DFT results

| Formula | Symmetry | Case | experimental value | Theory | Remark | Result |
|---|---|---|---|---|---|---|
| NbMo3S8 | Imm2 | -0.8% uniaxial strain along [100] | - | PBE+D3(BJ) | - | maximum distance from Nb to its first-shell neighbors 2.445 Å; mean transverse normal strain 0.137 % |
| TiHf3O8 | Cmmm | - | - | DFT (PBE) | - | calculated lowest direct band-gap energy E_dir 2.650 eV |
| α-Bi2SeO5 | - | +0.8% (001) biaxial strain | - | PBE0 | doubtful: the step to a band edge, which was taken from another method's bands, may not hold here | calculated lowest direct band-gap energy E_dir 4.785 eV |
| rhombohedral NaYbSe2 | R-3m | - | volume 24.67 Å³/atom (298 K, diffraction) | DFT (PBEsol) | - | volume per atom 24.1 Å³/atom |
| AlNbCo6 | P4/mmm | - | - | DFT (PBE) | - | density of states N(E) averaged over approximately E_F ± 0.2 eV 1.187 states/eV per atom; spin polarization near the Fermi level -28.71 %; highest spin moment of any atom 0.768 μB |
| tetragonal SrMnSb2 | I-4m2 | under an applied pressure of 8 GPa | - | PBE0 | - | magnetic moment 0.00 Bohr magnetons per atom |
| monoclinic Ti3VSi8 | Cm | - | - | PET-OMat-S (machine-learned potential) | - | lowest optical-branch frequency at the BZ center (negative for an imaginary mode) 148.3 cm⁻¹ |
| CdZnGa4O8 | F-43m | - | - | SevenNet-0 (machine-learned potential) | - | lowest optical-branch frequency at the BZ center (negative for an imaginary mode) 114.7 cm⁻¹ |
| V4HCl | P-1 | - | - | PET-OMat-S (machine-learned potential) | - | volume per atom 12.3 Å³/atom |
| orthorhombic TiW | Cmmm | - | - | DFT (PBE) | - | density of states N(E) averaged over approximately E_F ± 0.2 eV 1.402 states/eV per atom; mean Fermi speed 3.964 10⁵ m/s; relative total energy (P4/mmm phase taken as zero) -160.0 meV atom⁻¹ |
| orthorhombic Ge3Si5 | Amm2 | uniaxial strain ε = -0.8% along [010] | - | HSE06@PBE | - | calculated lowest direct band-gap energy E_dir 1.101 eV |
| monoclinic Co2GeSi | P21 | - | - | PBE+rVV10L | doubtful: it includes the strain energy of another functional's geometry | ΔE_f -0.42 eV/atom |
| WMoS4 | - | freestanding sheet, uniaxially strained by +0.75% along a shortest lattice vector | - | hybrid DFT (HSE06) | - | valence band maximum below the vacuum level 6.26 eV |
| tetragonal K2OsI5Br | I4mm | - | - | DFT (PBE) | - | density of states N(E) averaged over approximately E_F ± 0.2 eV 0.575 states/eV per atom; spin polarization near the Fermi level -98.96 %; highest spin moment of any atom 1.284 μB |
| MgGeN2 | R-3m | - | MgGeN2 (Pna21): band gap 4.28 eV (film, optical transmittance) | hybrid DFT (HSE06) | - | calculated lowest direct band-gap energy E_dir 4.245 eV |
| orthorhombic YSc4InN6 | Amm2 | - | - | DFT (PBEsol) | - | volume per atom 13.9 Å³/atom |